ordered Mg$_{0.5}$Zn$_{0.5}$O (P$\bar{4}$m2), at 20 GPa
functional: r²SCAN
density ρ: 5.156 g/cc
⟨d$_{NN}$⟩: 1.919 Å
d$_{min}$(O–first shell): 1.915 Å
d$_{max}$ from O to its first coordination shell: 1.930 Å
ΔV/V: -17.04 %

HfNi$_5$ (Cmmm)
functional: r²SCAN
density ρ: 10.98 g/cc
⟨d$_{NN}$⟩: 2.490 Å
lattice parameter a: 3.644 Å
unit-cell parameter b: 10.71 Å
c: 3.655 Å
⟨d$_{NN}$⟩ (Ni site, 12-fold coordination): 2.556 Å

HT-TiPtGe (Pnma)
functional: r²SCAN
density ρ: 11.21 g/cc
⟨d$_{NN}$⟩: 2.517 Å
lattice parameter a: 6.409 Å
unit-cell parameter b: 3.882 Å
c: 7.519 Å
⟨d$_{NN}$⟩ (Pt site, 12-fold coordination): 2.805 Å
measured: a = 6.371, b = 3.857, c = 7.537 Å (quoted from experiment, on the paper's own axes)

Sn4CdSe5 (I4/m)
functional: GGA-PBEsol
density ρ: 6.354 g/cc
⟨d$_{NN}$⟩: 2.878 Å
lattice parameter a: 9.304 Å
c: 5.930 Å
⟨d$_{NN}$⟩ (Cd site, 5-fold coordination): 2.865 Å

CaIrGaZn (R3m)
functional: r²SCAN
density ρ: 7.352 g/cc
⟨d$_{NN}$⟩: 2.624 Å
lattice parameter a: 4.285 Å
c: 15.66 Å
⟨d$_{NN}$⟩ (Zn site, 6-fold coordination): 2.599 Å

Cs$_4$BeSb$_2$ (R$\bar{3}$m)
functional: r²SCAN
density ρ: 3.656 g/cc
⟨d$_{NN}$⟩: 3.177 Å
lattice parameter a: 6.467 Å
c: 29.50 Å
average distance from the Sb site to the atoms in its nearest-neighbour shell: 2.274 Å

Cd$_4$S$_2$SeTe (I$\bar{4}$)
functional: r²SCAN
density ρ: 5.253 g/cc
⟨d$_{NN}$⟩: 2.601 Å
lattice parameter a: 6.115 Å
c: 12.18 Å
⟨d$_{NN}$⟩ (Cd site, 4-fold coordination): 2.648 Å

Pb3MgSe2Te2 (R3m)
functional: GGA-PBEsol
density ρ: 7.613 g/cc
⟨d$_{NN}$⟩: 3.004 Å
lattice parameter a: 4.328 Å
c: 42.73 Å
⟨d$_{NN}$⟩ (Mg site, 6-fold coordination): 2.916 Å